| Formula | Space group | Method | Smallest direct gap from eigenvalue self-consistent GW0 [eV] | measured |
|---|---|---|---|---|
| monoclinic CaC2 (calcium carbide) | #12 | evGW0 from PBE | 5.45 | - |
| As2S3 | P63cm | evGW0 from PBE | 2.51 | As2S3 (phase not stated): smallest direct gap 2.8 eV (single crystal, absorption) |
| orthorhombic K2PdBr2F2 | #65 | evGW0 from PBE | 3.72 | - |
| cubic Cs2Se (cesium selenide) | #225 | evGW0 from PBE | 4.23 | - |
| triclinic NaH2P3O6F6 | #1 | evGW0 from r2SCAN | 10.95 | - |
| antifluorite magnesium silicide | - | evGW0 from r2SCAN | 2.70 | smallest direct gap 2.17 eV |
| rhombohedral Ba2PBr | #166 | evGW0 from r2SCAN | 2.46 | - |
| Ca2C3 | C2/m | evGW0 from PBE | 2.48 | - |
| monoclinic Hf2GeO6 | #15 | evGW0 from r2SCAN | 6.47 | - |
| monoclinic Sc(SO4)Br | #15 | evGW0 from r2SCAN | 7.35 | - |
| orthorhombic K2Hf2O5 | #52 | evGW0 from r2SCAN | 7.14 | - |
| rhombohedral CsCaCl3 (cesium calcium chloride) | #167 | evGW0 from r2SCAN | 8.94 | - |
| tetragonal RbSr2Cl5 | #140 | evGW0 from r2SCAN | 8.81 | - |
| monoclinic CaSO4·2H2O | #15 | evGW0 from r2SCAN | 10.07 | - |
| tetragonal BiNbO4 (bismuth niobate) | #88 | evGW0 from PBE | 4.57 | BiNbO4 (P-1): band gap 3.36 eV (powder, diffuse reflectance) |
| monoclinic NbClF3 | #12 | evGW0 from PBE | 4.11 | - |
| Ca3AsCl3 | Pm-3m | evGW0 from PBE | 4.05 | - |
| orthorhombic TiGe2O6 | #58 | evGW0 from r2SCAN | 3.93 | - |
| RbK2As7 | P-1 | evGW0 from r2SCAN | 2.60 | - |
| LiB(OH)4 | P21 | evGW0 from r2SCAN | 10.04 | - |